DFT results

When Fe1 Mg4 Rh5 (P4/mmm, tetragonal) is calculated with r2SCAN meta-GGA, the D(E) averaged from about 0.4 eV below to about 0.4 eV above E_F is 0.509 states/eV per atom, the spin polarization around the Fermi energy is 0.63 % and the maximum local spin moment is 3.395 μB.
When a nanosheet of Br2 Se1 Sr2 (R-3m, rhombohedral) (3 layers) is calculated with vdW-DF-C09, the electron affinity is 3.19 eV.
When Pd1 Pt3 Se8 (R-3, rhombohedral) is calculated with GGA-PBEsol, the D(E) averaged from about 0.4 eV below to about 0.4 eV above E_F is 0.586 states/eV per atom, the VRH Poisson's ratio is 0.371, the polycrystalline longitudinal elastic wave velocity v_l is 4.215 km/s, the S-wave velocity of the polycrystalline material is 1.906 km/s and the Debye temperature Θ_D from the average sound velocity is 238.7 K.
We ran GGA-PBEsol on Cd2 Hg1 S1 Se2 (P3m1, trigonal) and found that its average volume per atom is 27.2 Å^3/atom.
We ran PET-OMAD-S (machine-learned potential) on Al2 As1 B4 P3 Sb2 (Cm, monoclinic) and found that its polycrystalline longitudinal elastic wave velocity v_l is 6.602 km/s, its S-wave velocity of the polycrystalline material is 3.796 km/s and its Debye temperature Θ_D from the average sound velocity is 489.1 K.
When boron-site chlorine (Cl_B) in IrB (iridium monoboride) (P-6m2, hexagonal) (1 in 18) is calculated with r2SCAN+SOC, the D(E) averaged from about 0.4 eV below to about 0.4 eV above E_F is 0.299 states/eV per atom.
We ran GGA-PBEsol on a Nb1 Pt2(110) slab (Immm, orthorhombic) (11.4 Å film) and found that its D(E) averaged from about 0.2 eV below to about 0.2 eV above E_F is 0.662 states/eV per atom.
We ran GGA-PBEsol on YSc4 (I4/mmm) (remark: without LO-TO splitting) and found that its maximum zone-center phonon frequency (no LO-TO splitting) is 199 cm⁻¹.
We ran SOGGA on Al2 La3 Mg1 (P-3m1, trigonal) (remark: doubtful: it includes the strain energy of another functional's geometry) and found that its formation energy is -0.24 eV/atom.
We ran GGA-PBEsol on a Cr1 Mn2 Ni1(110) slab (Fm-3m, cubic) (8.0 Å film) (remark: doubtful) and found that its surface energy is 2.42 J m-2.
We ran MACE-MPA-0 (machine-learned potential) on Cd3 Mg2 Se4 Te2 Zn1 (Cm, monoclinic) and found that its S-wave velocity of the polycrystalline material is 1.847 km/s and its Debye temperature Θ_D from the average sound velocity is 198.2 K.
When germanium-site gallium (Ga_Ge) in Co1 Ge1 Ti1 (Pnma, orthorhombic) (1 in 8) is calculated with HSE06 hybrid DFT, the D(E) averaged from about 0.4 eV below to about 0.4 eV above E_F is 0.434 states/eV per atom.
In experiments on Au3Cu (Pm-3m), the volume is 15.58 Å³/atom (diffraction). When Au3Cu (R-3m) is calculated with GGA-PBEsol, the average volume per atom is 15.8 Å^3/atom.
When Ti3Te (Pm-3n) is calculated with r2SCAN meta-GGA, the D(E) averaged from about 0.4 eV below to about 0.4 eV above E_F is 1.278 states/eV per atom.
When neutral nitrogen in an interstitial position (N_i) in As2 Rh1 Zr6 (P31m, trigonal) (27-atom cell, from the pure elements) is calculated with HSE06 hybrid DFT (remark: doubtful: it includes the strain energy of another functional's geometry), the ΔE_f is -1.56 eV.
We ran DFT-LDA on a Ba1 In1 Rh2(10-10) slab (R-3m, rhombohedral) (8.0 Å film) and found that its workfunction is 3.25 eV.
When a (110) slab of HfTa4C5 (tetratantalum hafnium pentacarbide) (I4/m, tetragonal) (10.0 Å film) is calculated with r2SCAN meta-GGA, the workfunction is 3.77 eV.
When Al1 Ga3 Mn12 (Im-3m, cubic) is calculated with PBEsol+DMFT, the maximum long-time d-shell magnetic moment in the paramagnetic phase is 1.864 μB and the maximum equal-time d-shell moment is 2.606 μB.
We ran r2SCAN meta-GGA on carbon-site nitrogen (N_C) in Al1 C1 O1 Y1 (R-3m, rhombohedral) (1 in 8) (remark: doubtful) and found that its energy of substitution is -1.73 eV.
We ran r2SCAN meta-GGA on a neutral tellurium antisite on the sulfur site (Te_S) in Ge1 In2 S1 Te2 (P3m1, trigonal) (24-atom cell) and found that its avg. 1NN radial relaxation around the defect (+ outward, − inward) is 0.110 angstrom and its maximum host-atom displacement is 0.190 angstrom.
We ran GGA-PBEsol on a Co2 Ni2 Pd1(110) slab (I4/mmm, tetragonal) (3.6 Å film) and found that its D(E) averaged from about 0.2 eV below to about 0.2 eV above E_F is 1.513 states/eV per atom, its spin polarization around the Fermi energy is -79.94 % and its maximum local spin moment is 1.965 μB.
We ran SevenNet-l3i5 (machine-learned potential) on Ni6GeTe2 (I4mm) and found that its formation energy is -0.23 eV/atom.
When a neutral missing tellurium atom (v_Te) (site 4 of 4) in Cd2 Hg3 S1 Te4 (Cm, monoclinic) (30-atom cell) is calculated with HSE06 hybrid DFT, the calculated largest energy gap near the Fermi level is 0.562 eV and the calculated gap between the highest occupied and lowest unoccupied levels is 0.562 eV.
We ran GGA-PBEsol on a neutral missing nickel atom (v_Ni) in Al1 Ni1 Pd1 Ti1 (F-43m, cubic) (32-atom cell) and found that its D(E) averaged from about 0.4 eV below to about 0.4 eV above E_F is 0.778 states/eV per atom.